First-principles data

Y3BiO6 in R-3, Ti on Y's site / the study of a defect (r2SCAN, against HSE06's band edges) / defect formation energy E$_{f}$ (E$_{F}$ at midgap, most favorable chemical potentials): 1.92 eV
Sn2Te3 in Pnma / r2SCAN+rVV10 / mean atomic volume: 32.7 Å³ per atom
Al$_{2}$PdZr in Cmcm / r²SCAN / shear modulus G: 71 GPa / modulus of elasticity: 182 GPa
Mg$_{3}$BaGeN$_{4}$ in P$\bar{1}$, carriers: electrons / HSE06 with spin-orbit coupling where it matters, at 300 K / m*$_{DOS}$,e (HSE06): 1.71 m_e
Sr6CdHf(BO3)6 in R-3 / r²SCAN / mean atomic volume: 12.6 Å³ per atom
Ti$_{2}$ScN$_{2}$ in R$\bar{3}$m, (01$\bar{1}$5) surface plane / r²SCAN / workfunction: 3.45 eV
Tl$_{2}$Ge$_{2}$Se$_{5}$ in C2/c / r2SCAN+rVV10 (remark: no self-trapped carrier was found) / self-trapping energy E$_{ST}$ of a hole: 0.00 eV
Y3In5S12 in P21/m / r2SCAN+rVV10 / formation enthalpy: -1.39 eV per atom
AlYC in Cmcm / vdW-DF3-opt2 / formation enthalpy: -0.31 eV per atom
CaFe2O4 in Pnma / r2SCAN+U+rVV10 / bulk modulus B$_{0}$: 183 GPa [lab value: bulk modulus 181 GPa (synchrotron powder diffraction in a diamond anvil cell)]
ZnGaON in Pmc21 / r²SCAN / formation enthalpy: -1.11 eV per atom
AlSrSiN$_{3}$ in Cc / r2SCAN+rVV10 / D$_{calc}$: 4.21 g/cm³ / decomposition energy (negative if stable): 1 meV per atom / atomisation energy per atom: 5.68 eV per atom [lab value: AlSrSiN3 (orthorhombic, Cmc21): density 4.145 g/cm³ (calculated from X-ray cell)]
AlS in R3m, interstitial Ag / r2SCAN+rVV10, against HSE06's band edges / donor ionization energy ΔE$_{D}$ from the conduction band edge: 0.21 eV / acceptor charge transition level referenced to the VBM: 2.01 eV / deepest defect transition level, from the nearer of the VBM and CBM: 0.21 eV
V$_{2}$Hf$_{3}$Ge$_{3}$ in P6$_{3}$/mcm, (10$\bar{1}$0) surface plane / r²SCAN (remark: on (10−10), next to V) / NH$_{3}$ dissociation barrier relative to the adsorbed molecule at the r2SCAN level: 0.70 eV / r2SCAN TS energy for NH$_{3}$ dissociation relative to the gas-phase molecule and clean surface: -0.242 eV
AlNdSrO$_{4}$ in Cmcm / HSE / mean atomic volume: 12.3 Å³ per atom
NaCl-type CdSe / r²SCAN / shear modulus G: 34 GPa / modulus of elasticity: 87 GPa [lab value: CdSe (P63mc): shear modulus 15.3 GPa, Young's modulus 42 GPa]
SrNi$_{2}$As$_{2}$O$_{8}$ in R$\bar{3}$ / r2SCAN+U+rVV10 / theoretical band-gap energy: 3.69 eV
Tl2TeS4 in P21/c / r2SCAN+rVV10, without spin-orbit coupling, averaged at 300 K, over all directions / ⟨m$_{h}$*⟩: 1.29 m_e
Zr$_{2}$HfN$_{4}$ in Pnma / a search for surface states (r2SCAN) / theoretical combined extension of occupied and unoccupied surface states into the gap: 0.00 eV / theoretical in-gap extent of occupied surface states above the bulk VBM: 0.00 eV / theoretical in-gap extent of unoccupied surface states below the bulk CBM: 0.00 eV
Ru$_{8}$CuSr$_{7}$F$_{48}$ in P1 / r²SCAN / shear modulus G: 18 GPa / modulus of elasticity: 47 GPa
Y7Cu16CoO32 in P1 / r2SCAN+U / shear modulus G: 68 GPa / modulus of elasticity: 179 GPa
CsCl-type FeV, element: Fe / r2SCAN, calibrated / δ$_{IS}$(⁵⁷Fe): -0.33 mm/s
VLu$_{7}$Gd$_{8}$O$_{24}$ in P$\bar{1}$ / r²SCAN / mean atomic volume: 13.5 Å³ per atom
RhBiSb in P21/c / r²SCAN / formation enthalpy: -0.37 eV per atom
GaIn$_{2}$Sb$_{3}$ in I$\bar{4}$m2 / HSE / theoretical E$_{g}$^dir: 0.37 eV / theoretical E$_{gap}$ with SO coupling: 0.11 eV
Cd$_{5}$Co$_{2}$Hf$_{4}$ in P2/m, phosphorus in an interstitial position / r²SCAN (remark: with one Cd atom pushed out of its site, with the framework broken) / binding energy E$_{b}$ of one inserted P atom: 0.70 eV
PrSrLiTeO$_{6}$ in Cm / r²SCAN (remark: 4f moments left out) / magnetic moment per atom: 0.00 μB per atom
AlN / QSGW with the vertex / fundamental gap from vertex-corrected quasiparticle self-consistent GW: 6.62 eV / minimum vertical gap E$_{g}$,dir at the vertex-corrected QSGW level: 6.62 eV [lab value: band gap 6.3 eV (2H wurtzite, direct), band gap 6.0 eV (wurtzite, 300 K)]
Mg6GaSn2 in Immm, (015) surface / r²SCAN / E$_{surf}$: 0.66 J m-2
YCoAl2 in Cmcm, (041) surface, no spin / r2SCAN+rVV10 / workfunction: 3.77 eV
SrPbO3 in P-1 / r²SCAN / D$_{calc}$: 6.93 g/cm³ / decomposition energy (negative if stable): 112 meV per atom / atomisation energy per atom: 4.45 eV per atom [lab value: SrPbO3 (perovskite, Pnma): density 7.828 g/cm³ (from unit-cell volume)]
Y3AlN2 in P63/mmc / r2SCAN+rVV10, harmonic / r2SCAN-calculated lowest optical vibrational frequency at Γ (minus sign for imaginary modes): 46 1/cm / highest optical phonon frequency at the Gamma point calculated with r2SCAN without LO/TO splitting: 485 1/cm / ω$_{min}$ at cell-doubling q-points (r2SCAN, negative if imaginary): -107 1/cm / r2SCAN most negative phonon frequency (0 if no imaginary modes): -107 1/cm / maximum phonon energy ħω_max (r²SCAN): 498 1/cm